PBE predicts that a (100)-oriented film of GaAlO3 (about 12 Å thick (on the ordered crystal's own axes)) has an ionisation energy of 6.80 eV. PBE gives the (10-10) facet of wurtzite gallium mononitride (space group P6_3mc, No. 186) (5.5 Å film) an ionisation energy of 5.73 eV. Experimentally, GaN (P63mc) has an ionisation energy of 7.5 eV (p-type; sum of electron affinity and band gap). HSEsol predicts that the (010) facet of Na2Ag3Cl5 (space group C2/m, No. 12) (7.9 Å film) has an ionisation energy of 6.24 eV. vdW-DF-C09 predicts that the (100) facet of FeAlF5 (space group Immm, No. 71) (7.2 Å film) has an ionisation energy of 4.74 eV. HSE06@PBE predicts that the (11-20) facet of LaAgO2 (space group R-3m, No. 166) (7.7 Å film) has an ionisation energy of 5.49 eV. rVV10 gives a 2D form of HfSn3S8 (space group P-3m1, No. 164) (2 layers) an ionisation energy of 6.81 eV. r2SCAN+rVV10 predicts that a 2D form of WMoTe4 (space group Cm, No. 8) (1 layer) has an ionisation energy of 4.98 eV. PBE+D4 predicts that the (100) facet of Ga4AlP5 (space group Imm2, No. 44) (3.9 Å film) has an ionisation energy of 5.87 eV. LDA gives a 2D form of Janus SnSSe (1 layer) (remark: doubtful) an ionisation energy of 6.75 eV. LDA gives the (11-20) facet of In2Ga2PAs3 (space group R3m, No. 160) (10.2 Å film) an ionisation energy of 5.14 eV. r²SCAN gives the (100) surface of chalcostibite CuSbS2 (space group Pnma) (15.0 Å film) an ionisation energy of 5.10 eV. Measurements on CuSbS2 (Pnma) find an ionisation energy of 4.98 eV (surface cleaned in vacuo, no thermal treatment, Sb- and S-rich surface, XPS). PBEsol+U predicts that the (001) facet of titanium(IV) oxide (TiO2) (space group Pnma, No. 62) (9.0 Å film) has an ionisation energy of 6.18 eV. Measurements on TiO2 (P42/mnm) find an ionisation energy of 7.57 eV (single crystal, (001) face, UPS work function plus XPS valence-band edge). PBE+D4 predicts that the (001) facet of CdAs (space group Pbca, No. 61) (12.2 Å film) has an ionisation energy of 4.40 eV. PBE predicts that a 2D form of Sn2Pt2S3Se5 (remark: doubtful) has an ionisation energy of 5.92 eV. PBEsol predicts that the (110) facet of TiSnS4 (space group Imma, No. 74) (10.0 Å film) has an ionisation energy of 6.20 eV. optB88-vdW predicts that a 2D form of rhombohedral diantimony triselenide (2 layers) has an ionisation energy of 5.41 eV. When Sb2Se3 (orthorhombic, Pbnm setting, Pnma) is measured, the ionisation energy is 5.13 eV ((100) face, XPS valence band edge and secondary electron cut-off). PBE gives the (001) surface of KF (space group Fm-3m) (13.6 Å film) an ionisation energy of 5.98 eV. Experimentally, KF (Fm-3m) has an ionisation energy of 10.44 eV (photoelectric threshold). optB86b-vdW predicts that a 2D form of WSTe (remark: doubtful) has an ionisation energy of 5.93 eV. PBEsol gives the (010) facet of Zn3STe2 (space group Cm, No. 8) (6.3 Å film) an ionisation energy of 5.31 eV. r2SCAN+D4 predicts that a 2D form of Bi2InSb3Te9 (space group Cm, No. 8) (2 layers) (remark: doubtful) has an ionisation energy of 5.11 eV. PBEsol predicts that the (010) facet of Na2MnCl4 (space group Pbam, No. 55) (5.9 Å film) has an ionisation energy of 5.15 eV. PBE predicts that the (001) surface of CdSnO3 (space group Pnma) (11.1 Å film) has an ionisation energy of 6.61 eV. WC predicts that a (110)-oriented film of boron monophosphide (BP) (about 10 Å thick, with N for the outermost P) has an ionisation energy of 4.91 eV. PBEsol gives the (010) surface of Sr3P4 (space group Fdd2) (8.6 Å film) an ionisation energy of 3.22 eV.